Calculated properties

Task: estimate the r2SCAN result for W$_2$NiRu (201) [Pmmn, orthorhombic] (no spin).
Answer: work function Φ 4.67 eV

Q: What does r2SCAN give for post-perovskite MgGeO$_3$ [Cmcm, orthorhombic]?
A: The ρ is 5.29 g/cm3, the energy above the convex hull of competing phases is 135 meV atom⁻¹ and the cohesive energy (E$_{coh}$) is 5.01 eV/atom.
As measured, MgGeO3 (ilmenite, R-3) has a density of 4.97 g/cm³.

Task: estimate the HSE06 result for CuGaSiTe$_4$ [I$\bar{4}$, tetragonal].
Answer: average volume per atom 29.8 Å³/atom

Task: estimate the PBEsol result for SrGeO$_3$ [Ia$\bar{3}$, cubic].
Answer: theoretical E$_g$ (direct) 2.17 eV
As measured, SrGeO3 (cubic perovskite, Pm-3m) has a smallest direct gap of 3.5 eV.